formula & symmetry & functional & result & experiment \\
\hline
monoclinic Cd$_{3}$K$_{2}$Br$_{8}$ & C2/m, #12 & r2SCAN+rVV10 & potassium electric field gradient (V$_{zz}$) -1.36 ×10²¹ V/m²; potassium electric field gradient (EFG) asymmetry parameter 0.15; absolute value of eQV_zz/h at the potassium nucleus 1.98 MHz; highest NQR transition frequency for K 0.995 MHz & - \\
rhombohedral SnInPd$_{4}$Mn$_{2}$ & R$\bar{3}$m, #166 & r²SCAN & formation energy from the elements -0.55 eV/atom & - \\
monoclinic MgCaSi$_{2}$O$_{6}$ & C2/c, #15 & r²SCAN & shear modulus of elasticity 44.3 GPa; Young's modulus E 114 GPa; lateral contraction ratio ν 0.28; mass per unit volume 2.88 g/cm^3; bulk modulus 73.2 GPa; universal anisotropy index A^U 3.6 & shear modulus 63.7 GPa (diopside), Young's modulus 160.3 GPa (diopside), Poisson's ratio 0.26 (diopside), density 3.28 g/cm³ (diopside, specific gravity), bulk modulus 113 GPa (clinopyroxene, elasticity measurement) \\
CsHgNiF6 & Imma & r2SCAN+U shifted to the HSE06 gap & lowest photon energy with direct absorption coefficient α$_{dir}$ ≥ 1 μm⁻¹ 3.51 eV; theoretical offset of the absorption onset above the band gap 0.19 eV; lowest photon energy with direct absorption coefficient α$_{dir}$ ≥ 10 μm⁻¹ 4.81 eV; α at 589 nm (direct transitions only) 0.00 per μm; ideal PCE at 0.5 μm absorber thickness (direct transitions only) 1.1 % & - \\
cubic Fr$_{2}$MgFeC$_{6}$N$_{6}$ & Fm$\bar{3}$m, #225 & r²SCAN & avg. Bader vol. (Fr) 42.8 Å3; avg. Bader vol. (Mg) 4.8 Å3; avg. Bader vol. (Fe) 7.8 Å3; avg. Bader vol. (C) 10.1 Å3; avg. Bader vol. (N) 20.5 Å3 & - \\
tetragonal Pd$_{9}$Zr$_{2}$Ca & P4/mmm, #123 & r²SCAN & imaginary part of the interband dielectric function at 0.5 eV 22; imaginary part of the interband dielectric function at 0.75 eV 11; imaginary part of the interband dielectric function at 1 eV 9.4; imaginary part of the interband dielectric function at 1.25 eV 5.7; imaginary part of the interband dielectric function at 1.5 eV 12; imaginary part of the interband dielectric function at 2 eV 38 & - \\
orthorhombic TiFe$_{2}$Ba$_{3}$O$_{8}$ & Ama2, #40 & r2SCAN+U & d ln M/d ln V 0.06; bulk modulus 109 GPa & - \\
tetragonal BiGa$_{2}$P & I$\bar{4}$2d, #122 & r2SCAN+rVV10 & shear modulus of elasticity 39.1 GPa; Young's modulus E 97.2 GPa; lateral contraction ratio ν 0.24; mass per unit volume 6.30 g/cm^3; bulk modulus 63.4 GPa; universal anisotropy index A^U 0.48 & - \\
cubic NaClO$_{3}$ & - & r2SCAN shifted to the HSE06 gap & static index of refraction (electronic only) 1.60; ion-clamped dielectric constant 2.58; refractive index n (λ = 589 nm) 1.62; Abbe no. 55; lowest photon energy with direct absorption coefficient α$_{dir}$ ≥ 1 μm⁻¹ 7.52 eV; theoretical offset of the absorption onset above the band gap 0.00 eV & refractive index 1.5392 (single crystal, at 361 nm, 292 K), electronic permittivity 2.26 (square of refractive index, labelled sodium D line) \\
Cu2Ag3In4 & C2/m & r²SCAN & hyperbolic spectral bandwidth Δ(ħω) 0.00 eV; interband ε$_{2}$ averaged over 800–2500 nm 49 & - \\
rhombohedral Au$_{3}$KCs$_{2}$As$_{2}$ & R$\bar{3}$m, #166 & r2SCAN+rVV10 & formation energy from the elements -0.52 eV/atom & - \\
triclinic Sc$_{2}$Y$_{4}$La & P1, #1 & r²SCAN & theoretical band-gap energy 0.00 eV & - \\